At the PBE level, stishovite (SiO$_{2}$) (+1.2% [001]/[100] shear strain) shows a lowest q = 0 optical phonon frequency ν$_{opt}$ (minus sign if imaginary) of 223.1 cm-1 and an average high-frequency dielectric constant of 3.469. In the lab, unstrained SiO2 (amorphous) shows an electronic permittivity of 2.1. At the PBEsol level, rock-salt CdS (Fm-3m) shows an a-axis length of 5.391 Å, a calculated density of 6.125 g/cm^3 and a mean nearest-neighbour distance of 2.695 Å. When CdS (Fm-3m) is measured, a = 5.464 Å (powder). When CdS (hexagonal, P63mc) is measured, the density is 4.82 g/cm³ (298 K). According to PBEsol, Cu3PBi (Pmm2) has a computed bandgap energy of 0.00 eV. At the PBEsol level, Ga (Cmce, No. 64) (-0.8% [010] uniaxial strain) shows a N(E) within ~0.2 eV of E$_{F}$ of 0.213 states/eV per atom, an elastic strain energy of 0.442 meV/atom and a uniaxial stress (+ tensile, − compressive) of -0.876 GPa. At the PET-OMat-S (machine-learned potential) level, SnSi5 (Imm2) shows a lowest q = 0 optical phonon frequency ν$_{opt}$ (minus sign if imaginary) of 93.80 cm-1. At the PBEsol level, AgCdPO$_{4}$ (Cmcm, No. 63) ((001) in-plane biaxial strain of -1%) shows an a-axis length of 5.512 Å, a lattice constant b of 8.953 Å, a c of 6.951 Å, a calculated density of 6.105 g/cm^3, a mean nearest-neighbour distance of 1.757 Å and a minimum first-shell distance around P of 1.539 Å. At the r2SCAN level, vacancy-ordered double perovskite Cs$_{2}$TeCl$_{6}$ ((001) in-plane biaxial strain of +2%) shows a calculated density of 3.334 g/cm^3, a mean nearest-neighbour distance of 2.822 Å, a minimum first-shell distance around Cs of 3.745 Å, a distance from Cs to its farthest first-shell neighbor of 3.814 Å and a lattice strain Δd/d$_{0}$ of the (001) planes of -1.819 %. Experiment gives unstrained Cs2TeCl6 (cubic, Fm-3m) a density of 3.51 g/cm³. At the PBE+U level, Nb$_{2}$Fe$_{2}$MnO$_{8}$ (C2/c, No. 15) shows a magnetic moment of 0.00 μ_B/atom. At the PBE level, wurtzite CuCl (remark: doubtful: it includes the strain energy of another functional's geometry) shows an energy relative to the rock-salt phase of -180.0 meV/atom. According to PBE, MgZnSi2O6 (R3) has a m$_{e}$* of 0.39 m₀. At the PBE+D4 level, Al$_{3}$PNSb (Imm2, No. 44) (using the Ga$_{3}$PNSb cell parameters) shows a N(E) within ~0.2 eV of E$_{F}$ of 0.222 states/eV per atom. At the HSE06 level, double perovskite NbScBa$_{2}$O$_{6}$ (Fm$\bar{3}$m, No. 225) shows a computed bandgap energy of 4.13 eV. According to PET-OMat-S (machine-learned potential), AgCoCa$_{2}$ (P4/mmm, No. 123) has a mean atomic volume of 22.7 Å³ per atom. At the PBEsol level, Pt$_{6}$TiSi$_{6}$ (P6/mmm, No. 191) (at a pressure of 10 GPa) shows a mean atomic volume of 14.5 Å³ per atom. At the PBE level, NbTiO$_{4}$ (I$\bar{4}$m2, No. 119) shows a N(E) within ~0.2 eV of E$_{F}$ of 0.583 states/eV per atom, a spin polarization around the Fermi energy of 71.54 % and a highest spin moment of any atom of 0.355 μ_B. At the PBEsol level, NbKO$_{2}$S (P4mm, No. 99) shows a mean atomic volume of 18.3 Å³ per atom. According to LDA, MoAsI (R3m, No. 160) (-1% [1$\bar{1}$00] uniaxial strain) has a mean atomic volume of 21.1 Å³ per atom. According to mBJ, BiIn2GaS6 (R3) has a computed bandgap energy of 1.76 eV. At the PBE level, GaAs (P6$_{3}$/mmc, No. 194) (at a pressure of 8 GPa) shows a mean atomic volume of 18.4 Å³ per atom. When GaAs (F-43m) at ambient pressure is measured, the volume is 22.59 Å³/atom (diffraction). At the PBE level, In2AlP3 (P3m1) (-0.8% uniaxial strain along [0001]) shows a m$_{e}$* of 0.10 m₀. At the vdW-DF-C09 level, cubic CdF$_{2}$ shows a mean atomic volume of 13.2 Å³ per atom. Experimentally, it has a volume of 13.03 Å³/atom (diffraction). At the r2SCAN level, GaBP$_{2}$ (P$\bar{4}$m2, No. 115) shows a harmonic average of the effective mass of holes over crystal directions of 0.243 m₀, an arithmetic mean of the Voigt and Reuss shear moduli of 90.77 GPa, a Hill-averaged Young's modulus of 216.9 GPa, an elastic constant C$_{11}$ of 243.7 GPa and an elastic constant C$_{12}$ of 31.64 GPa. According to PET-OMat-S (machine-learned potential), LaCeH6 (R-3m) (-3.6% biaxial strain in the (11-20) plane, other dimensions held) has an elastic strain energy of 15.51 meV/atom and an average of the two in-plane principal stresses (tension taken as positive) of -7.161 GPa. According to MACE-MPA-0 (machine-learned potential), Sr2HfPbO6 (P4/mmm) (remark: without LO-TO splitting) has a top zone-centre optical mode of 736 cm-1.